crystal & space group & case & method & remark & result & experiment \\
\hline
PbGeO₂ & Cm & under 4 GPa & DFT (LDA) & - & cell volume per atom 14.8 Å^3/atom & - \\
InGaAl₂N₄ & P3m1 & - & hybrid DFT (HSE06) & - & theoretical smallest direct gap 2.112 eV & - \\
tetragonal lead titanium oxide & P4mm & - & DFT (PBE) & doubtful: it relaxed to a cell whose proportions differ from the given one's by over 8% & formation enthalpy -2.30 eV atom⁻¹ & formation enthalpy -1145.2 kJ/mol (tetragonal, 298 K) \\
InN (indium(III) nitride) & - & -1.5% strain applied along the [0001] axis & GFN1-xTB (tight binding) & without LO-TO splitting & highest-frequency Γ mode without LO–TO splitting 434 cm⁻¹ & InN (F-43m): highest zone-centre phonon 457 cm⁻¹ (film, Raman scattering) \\
LiMgPt₄ & P6̄ & - & DFT (PBEsol) & - & electronic density of states near the Fermi level (within about 0.2 eV) 0.471 states/eV per atom & - \\
ordered Mg₀.₅Zn₀.₅O & R3̄m & under biaxial strain of -2.4% in the (0001) plane & HSE06@PBE & - & theoretical band gap 4.64 eV & Mg0.5Zn0.5O (alloy): band gap 4.5 eV (film, metastable solid solution) \\
half-Heusler ScPtSb & F-43m & - & PET-OMAD-S (machine-learned potential) & - & bulk modulus K 110 GPa & - \\
CaYCo₄O₇ & C2 & - & PBE+U & - & magnetization M 0.00 Bohr magnetons per atom & - \\
Bi₂FeAlO₆ & C2/m & - & PBE+U & doubtful & magnetization M 0.50 Bohr magnetons per atom & - \\
HfZrNb₂O₈ & Pm & -1.5% strain applied along the [001] axis & DFT (PBEsol) & - & cell volume per atom 10.9 Å^3/atom & - \\
ordered Hg₀.₃₇₅Zn₀.₆₂₅S & Pm & - & DFT (PBE) & - & electron effective mass m* 0.13 m_0 & - \\
Hf2ZrTiN4 & P2/m & -0.5% biaxial strain in the (001) plane & PET-OMat-S (machine-learned potential) & - & cell volume per atom 11.3 Å^3/atom & - \\